Compound & Space group & Method & Volume [Å^3/atom] & expt. \\
\hline
orthorhombic barium dysprosium telluride (BaDy$_2$Te$_4$) & Pnma, no. 62 & r²SCAN+rVV10 & 35.1 & volume = 35.06 Å³/atom (diffraction) \\
monoclinic bismuth palladium fluoride (BiPd$_2$F$_8$) & C2/m, no. 12 & r²SCAN+rVV10 & 14.4 & - \\
monoclinic potassium thallium manganese bromide (KTlMn$_2$Br$_6$) & C2/c, no. 15 & r²SCAN+U+rVV10 & 32.9 & - \\
SrLaAu2Ge2 & Imm2 & r2SCAN & 24.6 & - \\
monoclinic thallium calcium niobium oxide (Tl$_2$CaNb$_2$O$_7$) & C2/m, no. 12 & r²SCAN+rVV10 & 14.6 & - \\
orthorhombic barium tin oxide (Ba$_7$Sn$_3$O$_2$) & Cmmm, no. 65 & r2SCAN & 33.5 & - \\
C14H14N4O6 & P-1 & r²SCAN+rVV10 & 8.6 & volume = 8.87 Å³/atom (100 K, diffraction) \\
monoclinic rubidium bismuth neptunium sulfide (Rb$_2$BiNpS$_4$) & P2/m, no. 10 & r²SCAN+rVV10 & 28.6 & - \\